Simulation summary

compound & symmetry & case & method & remark & result & lab value \\
\hline
CeRh2Si2 & I4/mmm & Ag substituting for Rh, 1 in 10 & PBEsol & - & lattice parameter a 4.050 Å; unit-cell parameter c 10.06 Å; mean distance between the dopant and its 4 nearest neighbours 2.498 Å; lattice volume change on a per-atom basis 0.910 % & - \\
CdInSbS & R3m & copper substituting for cadmium (Cu_Cd), 1/7 substitution & r2SCAN & - & lattice parameter a 4.364 Å; unit-cell parameter c 21.47 Å; mean distance between the dopant and its 4 nearest neighbours 2.467 Å; lattice volume change on a per-atom basis -3.117 % & - \\
zirconium nickel silicide ZrNi₂Si₃ & C2/m & zinc substituting for silicon (Zn_Si) (5-fold site), 1/24 substitution & r2SCAN & - & lattice parameter a 5.354 Å; length of lattice vector b 5.354 Å; unit-cell parameter c 12.03 Å; mean distance between the dopant and its 5 nearest neighbours 2.362 Å; lattice volume change on a per-atom basis 0.459 % & - \\
KIO₃ & R3c & - & PBEsol & - & lattice parameter a 6.195 Å & - \\
Co₂AgAl₄ intermetallic & R3̄m & - & PBEsol & - & lattice parameter a 2.783 Å; unit-cell parameter c 43.08 Å; crystal density 5.755 g/cm^3; mean NN distance 2.478 Å; separation of the closest pair of atoms 2.423 Å & - \\
scandium zinc gallium oxide ScZnGaO₄ & R3m & nitrogen substituting for oxygen (N_O) (next to 3 Sc and 1 Zn), 1/16 substitution & r2SCAN & - & lattice parameter a 3.282 Å; unit-cell parameter c 25.71 Å; mean distance between the dopant and its 4 nearest neighbours 2.136 Å; lattice volume change on a per-atom basis 0.613 % & - \\
calcium copper zinc germanide Ca₂CuZn₄Ge₃ & P4̄m2 & - & r2SCAN & - & lattice parameter a 4.115 Å; unit-cell parameter c 10.76 Å & - \\
ScPd₂Cu intermetallic & P4/mmm & cadmium substituting for palladium (Cd_Pd), 1/16 substitution & r2SCAN & - & lattice parameter a 4.015 Å; unit-cell parameter c 3.774 Å; mean distance between the dopant and its 12 nearest neighbours 2.828 Å; lattice volume change on a per-atom basis 1.802 % & - \\
calcium platinum silicide Ca₃Pt₄Si₂ & C2/m & - & r2SCAN & - & lattice parameter a 10.62 Å; length of lattice vector b 4.252 Å; unit-cell parameter c 8.369 Å; crystal density 8.882 g/cm^3; mean NN distance 2.565 Å; β (conventional cell) 108.8 ° & - \\
silver aluminum oxide AgAlO₂ & P6₃/mmc & lithium substituting for silver (Li_Ag), 1/8 substitution & HSE06 & - & lattice parameter a 2.884 Å; unit-cell parameter c 12.09 Å; mean distance between the dopant and its 2 nearest neighbours 1.977 Å; lattice volume change on a per-atom basis -1.317 % & - \\
Sr₂PdZnAl₆ intermetallic & R3̄ & lead substituting for aluminum (Pb_Al), 1/24 substitution & r2SCAN & - & lattice parameter a 6.640 Å; unit-cell parameter c 17.44 Å; mean distance between the dopant and its 7 nearest neighbours 2.949 Å; lattice volume change on a per-atom basis 1.650 % & - \\
magnesium beryllium phosphide MgBe₂P₂ & P3̄m1 & - & r2SCAN & - & lattice parameter a 3.644 Å; unit-cell parameter c 6.203 Å & a = 3.65, c = 6.222 Å (Guinier X-ray powder diffraction) \\
zinc aluminum selenide Zn₃Al₂Se₆ & R3 & tin substituting for aluminum (Sn_Al) (site 1 of 2), 1/8 substitution & r2SCAN & - & lattice parameter a 6.908 Å; unit-cell parameter c 19.36 Å; mean distance between the dopant and its 4 nearest neighbours 2.713 Å; lattice volume change on a per-atom basis 1.254 % & - \\
geikielite (MgTiO3) & R-3 & Si substituting for Mg, 1 in 8 & r2SCAN & - & lattice parameter a 5.030 Å; unit-cell parameter c 13.74 Å; mean distance between the dopant and its 6 nearest neighbours 1.838 Å; lattice volume change on a per-atom basis -1.895 % & - \\
NbTaSi₃C₅ & P3m1 & nitrogen substituting for carbon (N_C) (site 3 of 5), 6.67% N doping & PBEsol & - & lattice parameter a 3.156 Å; unit-cell parameter c 13.53 Å; mean distance between the dopant and its 4 nearest neighbours 1.941 Å; lattice volume change on a per-atom basis -0.669 % & - \\
Cu2ZnGeTe4 & I-42m & Ta substituting for Zn, 1 in 4 & r2SCAN & - & lattice parameter a 6.079 Å; unit-cell parameter c 12.01 Å; mean distance between the dopant and its 4 nearest neighbours 2.633 Å; lattice volume change on a per-atom basis 1.928 % & - \\
barium tantalum arsenide Ba₂TaAs₃ & Cmcm & - & r2SCAN & - & lattice parameter a 12.97 Å; length of lattice vector b 9.179 Å; unit-cell parameter c 5.783 Å & - \\
NaScP2S6 & Fdd2 & - & HSE06 & - & lattice parameter a 8.445 Å; length of lattice vector b 11.32 Å; unit-cell parameter c 21.73 Å & - \\
C15 LaPt₂ & - & nickel substituting for platinum (Ni_Pt), 1/16 substitution & r2SCAN & - & lattice parameter a 7.793 Å; mean distance between the dopant and its 6 nearest neighbours 2.672 Å; lattice volume change on a per-atom basis -1.003 % & - \\
hafnium nickel silicide HfNiSi & R3̄m & zirconium substituting for hafnium (Zr_Hf) (10-fold site), 8.33% Zr doping & HSE06 & doubtful: the cells may differ in a second way, such as a distortion that only some of them made, so their differences needn't come from the stated change & lattice parameter a 4.098 Å; unit-cell parameter c 40.28 Å & - \\
HfPt4Se9Te & P3m1 & - & r2SCAN+D3(BJ) & - & lattice parameter a 3.746 Å; unit-cell parameter c 27.56 Å & - \\
A15 V₃Pd & - & lithium substituting for vanadium (Li_V), 1/24 substitution & r2SCAN & - & lattice parameter a 4.777 Å; mean distance between the dopant and its 14 nearest neighbours 2.781 Å; lattice volume change on a per-atom basis -0.228 % & - \\
RhPt3Zn4 & P4/mmm & Mg substituting for Zn, 1 in 16 & r2SCAN & - & lattice parameter a 4.284 Å; unit-cell parameter c 6.066 Å; mean distance between the dopant and its 8 nearest neighbours 2.656 Å; lattice volume change on a per-atom basis 0.479 % & - \\
YCuAl2 & C2/m & - & r2SCAN & - & lattice parameter a 9.430 Å; length of lattice vector b 5.445 Å; unit-cell parameter c 8.938 Å & - \\
magnesium cadmium sulfide MgCdS₂ & Pna2₁ & - & HSE06 & - & lattice parameter a 7.090 Å; length of lattice vector b 8.181 Å; unit-cell parameter c 6.630 Å; crystal density 3.469 g/cm^3; mean NN distance 2.472 Å; separation of the closest pair of atoms 2.445 Å & - \\
MgSiO₃ post-perovskite & Cmcm & arsenic substituting for magnesium (As_Mg), 1/6 substitution & HSE06 & - & lattice parameter a 2.692 Å; length of lattice vector b 9.409 Å; unit-cell parameter c 6.712 Å; mean distance between the dopant and its 8 nearest neighbours 2.313 Å; lattice volume change on a per-atom basis 5.110 % & - \\
cubic GaSb & - & silicon substituting for antimony (Si_Sb), 1/16 substitution & PBEsol & - & lattice parameter a 6.071 Å; mean distance between the dopant and its 4 nearest neighbours 2.412 Å; lattice volume change on a per-atom basis -2.014 % & - \\
periclase (MgO) & - & beryllium substituting for magnesium (Be_Mg), 1/27 substitution & HSE06 & - & lattice parameter a 4.193 Å; mean distance between the dopant and its 6 nearest neighbours 2.109 Å; lattice volume change on a per-atom basis -0.461 % & - \\
Sr₃PdCu intermetallic & P2₁/m & - & r2SCAN & - & lattice parameter a 7.352 Å; length of lattice vector b 4.198 Å; unit-cell parameter c 11.11 Å; crystal density 4.309 g/cm^3; mean NN distance 2.910 Å; β (conventional cell) 103.4 ° & - \\
silver cadmium gallium sulfide AgCd₂GaS₄ & I4̄2m & - & r2SCAN & - & lattice parameter a 5.829 Å; unit-cell parameter c 11.03 Å & - \\
güggenite (MgCu₂O₃) & - & fluorine substituting for oxygen (F_O) (5-fold site), 8.33% F doping & r2SCAN & - & lattice parameter a 4.083 Å; length of lattice vector b 9.444 Å; unit-cell parameter c 3.163 Å; mean distance between the dopant and its 5 nearest neighbours 2.158 Å; lattice volume change on a per-atom basis 2.040 % & - \\
SrPd₂In intermetallic & P6₃/mmc & - & r2SCAN & - & lattice parameter a 4.618 Å; unit-cell parameter c 10.28 Å; crystal density 7.264 g/cm^3; mean NN distance 2.815 Å; separation of the closest pair of atoms 2.719 Å & - \\